DFT results

revPBE gives the (010) surface of Ge2STe (space group Cm) (12.1 Å film) an E_vac − E_VBM of 4.8 eV. DFT-PBE gives the SiGe (11-20) surface (space group R-3m) (5.9 Å film, hydrogen-capped) an E_vac − E_VBM of 4.8 eV. vdW-DF-C09 gives a (100) slab of calcium lanthanum aluminum oxide (CaLaAlO4) (space group I4mm) (7.4 Å film) an E_vac − E_VBM of 4.8 eV. SCAN predicts that the (11-20) surface of Cs2ClI (space group R-3m) (10.0 Å film) has an E_vac − E_VBM of 5.3 eV. DFT-PBE predicts that the Si (111) surface (18.9 Å film, hydrogen-capped) has an E_vac − E_VBM of 4.7 eV. Experimentally, the (110) surface of ZnTe (F-43m) has an ionisation energy of 5.75 eV ((110) face). DFT-PBEsol gives a (110) slab of zinc telluride (ZnTe) (6.6 Å film) an E_vac − E_VBM of 5.3 eV. DFT-PBEsol gives a sheet of SnPS3 (space group R-3) (1 layer) an E_vac − E_VBM of 5.8 eV. DFT-PBEsol predicts that a (100) slab of cesium silver sulfide (CsAg3S2) (space group C2/m) (7.3 Å film) has an E_vac − E_VBM of 4.1 eV. PBE+D3(BJ) predicts that the rock-salt LiCl (110) surface (space group Fm-3m) (9.1 Å film) has an E_vac − E_VBM of 6.7 eV. PBE+D3 gives a two-dimensional (2D) nanosheet of BiSbS3 (space group C2/m) (2 layers) an E_vac − E_VBM of 5.6 eV. rSCAN gives a (100) slab of hafnium oxide (HfO2) (space group P42/nmc) (7.1 Å film) an E_vac − E_VBM of 6.2 eV. DFT (LDA) predicts that a two-dimensional (2D) nanosheet of tungsten telluride (WTe2) has an E_vac − E_VBM of 5.0 eV.